First-principles data

* monoclinic Rb4BiAl(IO3)10 (space group C2): r²SCANh calculated direct gap Eg^dir 4.47 eV, calculated electronic band gap Eg with SOC included 4.18 eV, density 4.82 g/cm³, decomposition energy (negative if stable) 26 meV per atom
* orthorhombic Y5Pd2Te2 (space group Cmcm): r²SCAN density 6.42 g/cm³, decomposition energy (negative if stable) 36 meV per atom, atomization energy per atom 4.78 eV per atom, D(EF) 0.87 per eV per atom
* monoclinic Ag2TeO4 (space group C2/c): HSE06 calculated direct gap Eg^dir 1.25 eV
* Ni15CuSi24 (space group P3m1): r²SCAN magnetization M 0.0 μ_B/atom
* hexagonal Zr2Ni3Si(11-21) (space group P63/mmc), non-spin-polarized: PBEsol γ_surf 2.3 J/m2
* tetragonal HoRh2Ge2 (space group I4/mmm): r²SCAN shear elastic modulus 71 GPa, modulus of elasticity in tension 183 GPa
* tetragonal Fe4Co5 (space group I4/mmm): r²SCAN mean formation energy of a set of vacancies 1.99 eV
* rhombohedral Ba3Pt7B2 (space group R-3m): r²SCAN average volume per atom 19 A^3/atom
* cubic ordered Sr0.75Ca0.25O (space group Pm-3m): r²SCAN density 4.64 g/cm³, decomposition energy (negative if stable) 37 meV per atom, atomization energy per atom 5.35 eV per atom
* rutile MoO2(110): r²SCAN+U+rVV10 work function φ 4.7 eV [expt.: MoO2 (P21/c): work function = 5.9 eV (photoemission spectroscopy)]
* La4CoBi2 (space group I4/mmm), (001) surface: RPBE N adsorption energy (RPBE) -0.43 eV
* triclinic Mg8Cd15SnS24 (space group P1), non-spin-polarized: r²SCANh enthalpy of formation -1.1 eV per atom
* orthorhombic SrZrO3 (space group Pnma): PBEsol density 5.51 g/cm³, decomposition energy (negative if stable) -34 meV per atom [expt.: density = 5.48 g/cm³]
* orthorhombic Sc3InS(110) (space group Pnma): r²SCAN+rVV10 work function φ 3.4 eV
* rhombohedral Pt9Ag17Sb(0001) (space group R3m): r²SCAN γ_surf 0.9 J/m2
* HfZr2Mn8Al (space group P3m1): r²SCAN bulk modulus B0 80 GPa
* cubic ordered Mg0.75Cd0.25Se(110) (space group P-43m): DD-RSH-CAM, as a correction to r²SCAN+rVV10 ionization energy (IE) calculated with the DD-RSH-CAM hybrid functional 7.26 eV, EA (DD-RSH-CAM) 3.41 eV
* monoclinic SrAlSiN3(001) (space group P21): r²SCAN γ_surf 1.4 J/m2
* tetragonal TiRh4(211) (space group I4/m): r²SCAN γ_surf 2.6 J/m2
* triclinic K2NaFeO3 (space group P-1): r²SCAN Wulff-averaged surface energy 0.50 J/m2, area fraction of the dominant facet family in the Wulff shape 27 %, flatness of the minimum-surface-energy crystal shape 1.521, elongation of the crystal's equilibrium form 1.12, formation energy of a 5 nm nanoparticle -1.566 eV per atom
* cubic ZrNbCo4 (space group F-43m): r²SCAN shear elastic modulus 70 GPa, modulus of elasticity in tension 186 GPa
* BaTbAgTe3 (space group Cmcm): r²SCAN (remark: 4f moments left out) magnetization M 0.0 μ_B/atom
* tetragonal Fe3Pd8 (space group I4/mmm): r²SCAN average volume per atom 14 A^3/atom
* PbHgO2 (space group R-3m): vdW-DF-cx magnetization M 0.0 μ_B/atom
* Sc5Se8 (space group C2/m): r²SCAN+rVV10 average volume per atom 24 A^3/atom
* V3Ni (space group Pm-3n): r²SCAN+rVV10 shear elastic modulus 107 GPa, modulus of elasticity in tension 275 GPa
* K2V3O8 (space group P4bm): HSE06 calculated direct gap Eg^dir 2.88 eV [expt.: optical gap = 0.5 eV (in the basal plane, ab-plane reflectance with Kramers-Kronig analysis)]
* triclinic Cu2InAlSeS3 (space group P1), Li_In defect: the study of a defect (r²SCAN, against HSE06's band edges) defect formation energy at mid-gap under the most favorable growth conditions 0.79 eV, formation energy of the defect on its preferred site (Fermi level at midgap, most favourable chemical potentials) 0.79 eV
* perovskite LaNiO3 (space group R-3c): PBEsol (remark: the magnetic order is undecided) magnetization M 0.0 μ_B/atom
* trigonal BaBAsO5 (space group P3121): HSE06 calculated band gap 5.8 eV
* tetragonal Mg2HgF6 (space group P42/mnm): r²SCAN+rVV10 enthalpy of formation -3.1 eV per atom
* monoclinic HfTiC(100) (space group C2/m): r²SCAN γ_surf 1.8 J/m2